## hexagonal close-packed ruthenium
GGA-PBE results
remark: without LO-TO splitting
ω_max(Γ): 254 cm⁻¹

## C (carbon) in Fd-3m, #227
GGA-PBEsol results
V/N: 5.7 Å³/atom
experiment: volume 5.67 Å³/atom (diffraction)

## wurtzite indium nitride in P63mc, #186
GGA-PBEsol results
remark: without LO-TO splitting
ω_max(Γ): 562 cm⁻¹
experiment: InN (F-43m): highest zone-centre phonon 457 cm⁻¹ (film, Raman scattering)

## Au2FI in Amm2, #38
r2SCAN+rVV10 results
Fermi-level density of states: 0.482 states/eV per atom
average Fermi velocity: 2.937 10⁵ m/s

## TiGeO4 in P21/c, #14
rigid-ion Morse (force field) results
V/N: 9.9 Å³/atom

## Hf2CN in R-3m, #166, using the Ti2CN cell parameters
rSCAN results
electronic density of states near the Fermi level (within about 0.2 eV): 0.183 states/eV per atom

## ordered AlP0.75As0.25 in Cm, #8, -2.4% [010] uniaxial strain
r²SCAN results
distance from arsenic to the furthest atom in its first coordination sphere: 2.444 Å
average strain perpendicular to the loading direction: 0.582 %

## B2 cobalt aluminide in Pm-3m, #221
r²SCAN results
electronic density of states near the Fermi level (within about 0.2 eV): 0.359 states/eV per atom
average Fermi velocity: 3.278 10⁵ m/s
intraband plasma frequency ωp (isotropic average): 3.844 eV
mean ρ0 × λ over crystal directions: 19.24 10⁻¹⁶ Ω m²

## Mg2YVO6 in Cc
r2SCAN+rVV10 results
remark: doubtful: it includes the strain energy of another functional's geometry
E_form: -2.99 eV per atom

## NaCoP2O7 in C2, #5
PBE+U results
E_form: -2.34 eV per atom

## Ta2O5 (tantala) in Pmm2, #25, +1.6% isotropic strain within the (001) plane
LDA results
remark: doubtful
E_strained − E_unstrained: 7.505 meV/atom

## lead magnesium selenide PbMgSe2 in P3m1, #156
HSE06@PBE results
computed bandgap energy: 1.31 eV

## arsenopyrite (iron arsenic sulfide), -3% isotropic strain within the (100) plane
GGA-PBE results
remark: doubtful; without LO-TO splitting
ω_max(Γ): 494 cm⁻¹

## NaHSeO4 (sodium hydrogen selenate) in P21/c, #14, uniaxially strained by +2.4% along [001], zero transverse strain
SevenNet-0+D3(BJ) (machine-learned potential) results
E_strained − E_unstrained: 0.938 meV/atom
uniaxial normal stress (compression negative): 0.937 GPa

## MoSSe in P-6m2, P-6m2 order with 30% unlike pairs
GFN1-xTB (tight binding) results
remark: doubtful: it relaxed to a cell whose proportions differ from the given one's by over 8%
V/N: 19.0 Å³/atom

## GeTe (germanium telluride) in P63/mmc, #194
rVV10 results
E_form: -0.05 eV per atom
experiment: GeTe (R3m): formation enthalpy -33.5 kJ/mol

## InCuO in Aem2
GGA-PBE results
electronic density of states near the Fermi level (within about 0.4 eV): 0.199 states/eV per atom

## ordered EuSe0.5Te0.5 in R-3m, #166, -0.8% isotropic strain within the (0001) plane
GGA-PBE results
V/N: 31.0 Å³/atom

## alpha-titanium nitride bromide in Pmmn, #59, +1.5% biaxial strain in (001), no Poisson relaxation
PET-OMAD-S+D3(BJ) (machine-learned potential) results
lowest optical phonon frequency at Γ (imaginary shown as negative): 74.99 cm⁻¹

## HgTe (mercury telluride) in P3221, #154
GGA-PBE results
compression modulus: 11 GPa
experiment: HgTe (zincblende, F-43m): bulk modulus 44 GPa

## IrPt5GeSi5 in Pm, #6
GGA-PBE results
electronic density of states near the Fermi level (within about 0.4 eV): 0.155 states/eV per atom

## CsMnCl3 (cesium manganese chloride) in R-3m, #166, +1.5% [1-100] uniaxial strain
PET-OMat-S (machine-learned potential) results
remark: not the ground state
V/N: 29.5 Å³/atom
experiment: unstrained CsMnCl3 (R-3m): volume 27.94 Å³/atom (diffraction)

## magnesium telluride MgTe3 in P-421m, #113
GGA-PBEsol results
density ρ: 5.157 g/cm³
average nearest-neighbor distance ⟨dNN⟩: 2.855 Å
lattice parameter c: 4.341 Å
⟨dNN⟩ (Mg site, 14-fold coordination): 3.943 Å

## Bi4AsTe4I in C2/m, #12, +3% isotropic strain within the (100) plane
HSEsol results
remark: doubtful: the step to a band edge, which was taken from another method's bands, may not hold here
computed bandgap energy: 0.00 eV